DFT results

Formula; Space group; System; Method; Remark; Result; experiment
tetragonal Hf2Mo2C3; I4/mmm, no. 139; -; PBEsol; -; E_form -0.51 eV per atom; -
Al4GaAs5; Imm2; -; HISS+SOC; doubtful; me* 0.31 m_0; -
monoclinic Mg3CdHg2Se6; C2/m, no. 12; at the lattice parameters of Mg3CdHg2S6; PBEsol; -; "nearest-neighbor distance averaged over all atoms 2.402 Å; average distance from the Se site to its 4 nearest neighbors 2.518 Å"; -
monoclinic KBr2; C2/m, no. 12; -; r2SCAN; -; lowest zone-center optical phonon frequency (negative if imaginary) 30.54 cm⁻¹; -
Heusler MnFe2Si; -; shear strain of +3.6% between the [110] and [001] directions; HSE06; doubtful: the cells may be in different spin or electronic states, so their differences needn't come from the stated change; magnetic moment per atom 2.22 Bohr magnetons per atom; unstrained MnFe2Si (Fm-3m): saturation moment per atom = 0.575 μB (saturation magnetization)
CV2; P-3m1; -1.2% uniaxial strain along [11-20]; LDA; doubtful; average electron speed at the Fermi level 2.185 10⁵ m/s; -
orthorhombic In3As2Sb; Pmn21, no. 31; -; PET-MAD-S 1.6 (machine-learned potential); -; "polycrystalline shear modulus in the Voigt-Reuss-Hill approximation 22.87 GPa; VRH Young's modulus 59.58 GPa; isotropic Poisson ratio (VRH) 0.303; Vickers hardness predicted by an empirical model 3.453 GPa; aggregate compressional wave velocity VP 3.800 km s⁻¹; polycrystalline transverse sound velocity 2.021 km s⁻¹"; -
hexagonal Na3Ca3AsSb2; P-62m, no. 189; -; r2SCAN; -; harmonic mean of the directional hole effective masses 0.330 m_0; -
monoclinic Al4AsSbBi2; P2/m, no. 10; pressurized to 1.5 GPa; PET-MAD-S 1.6 (machine-learned potential); -; atomic volume 22.8 A^3/atom; -
orthorhombic V5Cu; Cmmm, no. 65; -; MACE-MPA-0 (machine-learned potential); -; E_form 0.08 eV per atom; -
tetragonal SiGe7; I-42m, no. 121; -; PBEsol; without LO-TO splitting; ω_max(Γ) 380 cm⁻¹; -
PtSSe; P-3m1; -; vdW-DF3-opt2; -; E_form -0.44 eV per atom; -
orthorhombic Hf6Mo3Tl2In; Cmmm, no. 65; -; HSE03; -; atomic volume 20.2 A^3/atom; -
hexagonal Ta2WN3; P-62c, no. 190; -; OFR2; -; atomic volume 11.2 A^3/atom; -
rhombohedral Pb3SnSe4; R-3m, no. 166; -3% isotropic strain within the (0001) plane; HSE06; -; computed energy gap 0.00 eV; -
AgCuCo2O4; P-6m2; -; optB88-vdW; -; me* 0.57 m_0; -